Simulation summary

Fe (space group Fm-3m) by DFT (PBE) => cell volume per atom 10.5 A^3/atom [experiment: volume = 11.58 Å³/atom (diffraction)]
In<sub>2</sub>AlAs<sub>2</sub>Sb (space group P3m1), pressure: 3 GPa by DFT (PBEsol) => lowest Γ-point phonon frequency excluding acoustic modes (imaginary reported as negative) 29.36 cm-1
Ba2ZrTiO6 (space group P4/mmm), started as P4mm by MACE-MPA-0 (machine-learned potential) => relative energy E<sub>rel</sub> (reference: P4/mmm structure) 0.00 meV atom⁻¹
HfNbN<sub>2</sub> (space group C2/m), +2.4% [100] uniaxial strain, lateral dimensions fixed by PET-OMat-S (machine-learned potential) => total energy per atom referenced to zero strain 9.367 meV atom⁻¹, uniaxial tensile stress (negative in compression) 10.61 GPa
TiSiO<sub>4</sub> (space group F-43m) by DFT (PBE) => cell volume per atom 21.1 A^3/atom
InScAlN<sub>3</sub> (space group P3m1), using the InGaAlN<sub>3</sub> cell parameters by DFT (PBEsol) => nearest-neighbor distance averaged over all atoms 1.955 Å, mean distance d<sub>avg</sub> of the 4 nearest atoms from the Sc site 2.019 Å
SnSi<sub>2</sub>Ge<sub>3</sub> (space group Cc), biaxially strained by +1.5% in the (001) plane, cell otherwise fixed by GFN1-xTB (tight binding) => total energy per atom referenced to zero strain 5.870 meV atom⁻¹, mean biaxial stress (tension positive) 2.466 GPa
α-Nb<sub>2</sub>C (space group Pnma), +0.8% uniaxial deformation along [010] by MACE-MPA-0 (machine-learned potential) => total energy per atom referenced to zero strain 0.659 meV atom⁻¹, uniaxial tensile stress (negative in compression) 1.874 GPa